Within AM05, ordered LaCuSb0.5P0.5 (P-6m2) is found to have an E_f of -0.85 eV/atom.

Within r²SCAN, RhPdTi2La (I4mm) is found to have a calculated VBM–CBM gap of 0.00 eV.

AlB3N4 (P-4m2) (+1.2% biaxial strain in the (001) plane) was studied in GFN1-xTB (tight binding), where its strain energy Es equals 3.661 meV/atom and its mean in-plane normal stress in the tension-positive convention equals 6.694 GPa.

Cu3Pd2Hg (P-3m1) was studied in HSE06, where its V/N equals 14.3 A^3/atom.

Within GGA-PBEsol, Rh2MgCaGe2 (P-3m1) is found to have an elastic stiffness constant C33 of 106.4 GPa, an elastic stiffness constant C44 of 40.91 GPa, an orientationally averaged unscreened plasma frequency of 4.741 eV, an in-plane Drude plasma frequency of 5.319 eV, an unscreened plasma frequency along c of 3.292 eV and an orientation-averaged ρλ product of 12.67 10⁻¹⁶ Ω m².

Within PBEsol+D3(BJ), ordered AlAs0.625Sb0.375 (R3m) (remark: doubtful: it includes the strain energy of another functional's geometry) is found to have an E_f of -0.19 eV/atom.

Within r²SCAN, Zr2CoSi2 (Immm) (on the lattice of Zr2PdSi2) is found to have a density of states within about 0.2 eV of the Fermi energy of 0.662 states/eV per atom.

Al2Tl2SSe3 (P3m1) was studied in PET-OMAD-S (machine-learned potential) (remark: without LO-TO splitting), where its highest-frequency Γ mode without LO–TO splitting equals 385 cm^-1.

Within r²SCAN, Pd8Co (I4/mmm) is found to have a lowest zone-centre optic mode frequency (negative when imaginary) of 113.4 cm^-1.

ordered Mg0.75Cd0.25Te (P-4m2) was studied in PBE0-1/3, where its calculated minimum direct band gap equals 3.915 eV. In experiments on Mg0.75Cd0.25Te (alloy, F-43m), the band gap is 2.8 eV (film).

Within r²SCAN, Sc3C2 (P-3m1) (P = 10 GPa) is found to have a cell length a of 3.403 Å, a unit cell dimension c of 6.862 Å, a ρ of 3.834 g/cm^3, an average distance from each atom to its closest neighbor of 2.225 Å, a shortest center-to-vertex distance in the Sc coordination polyhedron of 2.177 Å and a maximum first-shell Sc–neighbour separation r_max of 2.416 Å.

Within SevenNet-0+D3(BJ) (machine-learned potential), As2OSe2 (P21) is found to have an E_f of -0.42 eV/atom.

chalcopyrite ZnSiAs2 (I-42d) (P = 2 GPa) was studied in HSE06, where its calculated minimum direct band gap equals 1.736 eV. When ZnSiAs2 (chalcopyrite, I-42d) at ambient pressure is measured, the smallest direct gap is 2.12 eV (300 K, A transition, pseudodirect material).

Within HSE06+D3(BJ), α-SeO2 (ε_biax = -3% in the (001) plane) is found to have a calculated VBM–CBM gap of 5.09 eV.

Within PET-MAD-S 1.6 (machine-learned potential), Heusler TiPd2Sn (Fm-3m) is found to have a lowest zone-centre optic mode frequency (negative when imaginary) of 61.64 cm^-1.

BaTiAs2S8 (P-3) was studied in HISS, where its calculated VBM–CBM gap equals 1.70 eV.

Within r²SCAN, ZnGeO3 (Amm2) (remark: without LO-TO splitting) is found to have a highest-frequency Γ mode without LO–TO splitting of 848 cm^-1.

Within r²SCAN, B1 ZrN (-1.2% [001] uniaxial strain) is found to have a phonon-induced electrical resistivity parallel to the basal plane at room temperature of 14.70 micro-ohm cm, a c-axis resistivity due to electron-phonon scattering at room temperature of 12.64 micro-ohm cm, an electron-phonon mass enhancement parameter λ of 0.830 and an electronic mean free path ℓ at room temperature of 4.915 nm. In the lab, unstrained ZrN (Fm-3m) shows an electron–phonon coupling constant of 0.67. In the lab, unstrained ZrN (fcc, Fm-3m) shows a resistivity of 21 μΩ cm. In the lab, unstrained ZrN (rock-salt, Fm-3m) shows a resistivity of 13.6 μΩ cm (bulk, approximate).

Within r²SCAN, ordered NbAs0.5P0.5 (Pc) (+3.6% shear, axes [100] and [010]) (remark: without LO-TO splitting) is found to have a highest-frequency Γ mode without LO–TO splitting of 366 cm^-1.

SrCa2Te3 (P-3m1) was studied in HSE06, where its calculated VBM–CBM gap equals 2.37 eV.

Within HSE06, Rb2SeCl4IBr (I4mm) (+2.4% biaxial strain in the (110) plane, other dimensions held) is found to have a calculated VBM–CBM gap of 2.51 eV.

Within r²SCAN, CuLaS2 (P-421m) is found to have a V/N of 23.3 A^3/atom. Experimentally, CuLaS2 (P21/c) has a volume of 20.70 Å³/atom (diffraction).

Within r2SCAN+D3(BJ), ZnN6 (P21/c) is found to have a calculated VBM–CBM gap of 3.87 eV.

CuSiS3 (Pmma) was studied in HSE06+D3(BJ), where its V/N equals 19.5 A^3/atom.

AgAuPdY (I-4m2) was studied in GGA-PBEsol, where its intrinsic resistivity at 300 K equals 10.5 micro-ohm cm.

CsNaMg2As2 (P4mm) was studied in OFR2, where its V/N equals 27.9 A^3/atom.

CuRh2Zr (P4/mmm) was studied in HSE06, where its θD^el equals 401.0 K.

Within r2SCAN+D3(BJ)-ATM, InKO2 (P63/mmc) is found to have a V/N of 14.3 A^3/atom.

Within RPA@r2SCAN, Hf2N2Se (P-3m1) is found to have an E_f of -1.76 eV/atom.

Within HSEsol, ordered CdS0.5Se0.5 (R3m) (ε_biax = +1.5% in the (0001) plane) is found to have a calculated minimum direct band gap of 1.492 eV.

Hg4SSe3 (Cm) was studied in Stillinger-Weber (force field), where its V/N equals 27.3 A^3/atom.

Ga6ZnSiN8 (P-42m) was studied in GGA-PBEsol, where its G_Hill equals 105.7 GPa, its VRH-averaged elastic modulus E equals 267.9 GPa, its elastic stiffness constant C11 equals 279.8 GPa, its elastic stiffness constant C12 equals 150.0 GPa and its elastic stiffness constant C13 equals 149.9 GPa.